formula & symmetry & system & functional & remark & result & lab value \\
\hline
Ir (iridium) & - & spin polarization neglected & DFT-r2SCAN & - & volume 14.2 Å³/atom & Ir (Fm-3m): volume 14.15 Å³/atom (diffraction) \\
NiCuGeAs (0001) surface & R3̄m, No. 166 & - & the study of adsorption in HSE06+D4 (starting from r2SCAN+rVV10's structures) & - & adsorption energy of COOH by HSE06+D4 -0.36 eV; adsorption energy of HCOO by HSE06+D4 -0.75 eV; adsorption energy of COOH less that of HCOO by HSE06+D4 0.40 eV & - \\
Fe₄Co₂GaBi₂ & Cmcm, No. 63 & - & DFT-r2SCAN & - & formation energy 0.13 eV/atom & - \\
MoRe₃Te₂Se₄S₂ & P1, No. 1 & - & DFT-r2SCAN & - & largest atomic moment 0.24 μB; magnetisation 0.00 T; lead of parallel spins over the best other order -4 meV per magnetic atom & - \\
Th₂N₂Te & P4₂/nmc, No. 137 & - & DFT-HSE06 & - & complexity factor of the holes in HSE06 11.3; hole mass in HSE06, in the lightest direction 0.64 mₑ; hole mass in HSE06, in the heaviest direction 4.19 mₑ; least vertical distance from the holes' band to the next, near its edge, in HSE06 0.00 eV; assured complexity factor of the holes in HSE06 3.8; assured density-of-states mass of the holes in HSE06 2.23 mₑ & - \\
PbSiO4 & I41/amd & - & DFT-r2SCAN & - & formation energy -1.86 eV/atom & - \\
In₃AsSe₃ (001) surface & Cm, No. 8 & - & r2SCAN+rVV10 & may be polar & surface energy 0.62 J/m2 & - \\
KCu₃Se₂ & P3̄m1, No. 164 & - & DFT-r2SCAN & - & bulk modulus 20 GPa & - \\
La₂Cu₂O₅ & Pbam, No. 55 & ion: O, by: vacancy, directions: 1 & r2SCAN+U (on a learned potential's structures, which DFT didn't relax again where its forces were small, with any size correction from that potential's own relaxations) & here with no correction for the supercell's size & migration barrier for O by vacancies along the easiest path 0.67 eV & - \\
K₆MgTa₂(PO₄)₆ & P3̄, No. 147 & - & DFT-HSE06 & - & theoretical band gap 5.28 eV & - \\
W₂ReRh₃ & P2/m, No. 10 & - & DFT-r2SCAN & - & root-mean-square Fermi velocity 5.48 10⁵ m/s & - \\
Au₇GeTcSb₇F₄₈ & P1, No. 1 & - & r2SCAN+rVV10 & - & density 5.88 g/cm³; energy above competing phases 111 meV/atom; cohesive energy 3.56 eV/atom & - \\
SnIrO₄ & Cmmm, No. 65 & - & DFT-r2SCAN & - & shear modulus 91 GPa; Young's modulus 241 GPa & - \\
BaSiN2 & Cmce & - & r2SCAN+rVV10 & - & density 5.33 g/cm³; energy above competing phases -134 meV/atom; cohesive energy 5.61 eV/atom & - \\
GaS & R-3m & - & DFT-r2SCAN & - & shear modulus 17 GPa; Young's modulus 42 GPa & - \\
LiMnPd₁₄S₁₆ (123) surface & Cm, No. 8 & - & DFT-r2SCAN & may be polar & surface energy 0.84 J/m2 & - \\
VW₂Ni₄Pt₂ & Immm, No. 71 & neutral vacant Ni site & DFT-r2SCAN & - & change of the net moment by a vacancy 0.00 μB & - \\
Ba2CaB2N4 & C2/m & - & DFT-HSE06 & - & theoretical least direct gap 3.28 eV; theoretical band gap with spin-orbit coupling 3.26 eV & - \\
TiWN₂ & Imm2, No. 44 & - & DFT-r2SCAN & - & net magnetic moment 0.00 μB/atom & - \\
CsCa3Ir & P21/c & - & DFT-r2SCAN & - & formation energy -0.16 eV/atom & - \\
Li₂Ni₂B & Immm, No. 71 & - & DFT-r2SCAN & - & density 4.16 g/cm³; energy above competing phases 60 meV/atom; cohesive energy 3.89 eV/atom; states at Fermi level 0.20 per eV per atom & - \\
NaV₃O₈ (sodium trivanadate) & P2₁/m, No. 11 & - & r2SCAN+rVV10 & - & volume 12.7 Å³/atom & volume 14.65 Å³/atom (diffraction) \\
Zr₂GeO₂S & P4/nmm, No. 129 & - & DFT-r2SCAN & - & shear modulus 76 GPa; Young's modulus 196 GPa & - \\
PaSiSe & P4/nmm, No. 129 & - & DFT-r2SCAN & - & volume 21.6 Å³/atom & - \\
KBa₇Ir₄Ta₄O₂₄ & P4̄3m, No. 215 & - & DFT-r2SCAN & - & formation energy -2.60 eV/atom & - \\
LiAlC & R3̄m, No. 166 & - & DFT-r2SCAN & - & density 2.47 g/cm³; energy above competing phases 6 meV/atom; cohesive energy 4.49 eV/atom & - \\
PtGe₂ (platinum digermanide) & Pa3̄, No. 205 & isolated P impurity & DFT-r2SCAN & - & heat of solution of P -0.67 eV; heat of solution of P at saturation 0.02 eV; change of volume by one atom of P -4.9 Å³; excess of the heat at saturation over that from the element 0.68 eV & - \\
1T-palladium ditelluride & - & - & rev-vdW-DF2 & - & density 8.10 g/cm³; energy above competing phases -48 meV/atom; states at Fermi level 0.50 per eV per atom & density 8.3 g/cm³ (Cd(OH)2 (C6) type, single crystal, X-ray density) \\
Ba₃HfTi₂N₆ & P4/nmm, No. 129 & - & DFT-r2SCAN & - & net magnetic moment 0.00 μB/atom & - \\
Cu₁₆Hg₈ThSi₇Te₃₂ & P4̄2m, No. 111 & - & HSEsol & - & net magnetic moment 0.00 μB/atom & - \\
orthorhombic CoSe2 & Pnnm & - & DFT-r2SCAN & - & formation energy -0.34 eV/atom & CoSe2 (phase not stated): formation enthalpy -118.4 kJ/mol (298.15 K, direct synthesis calorimetry) \\
Ni₇Ga₁₆SeS₃₂ & C2/m, No. 12 & - & DFT-HSE06 & - & theoretical band gap 1.17 eV & - \\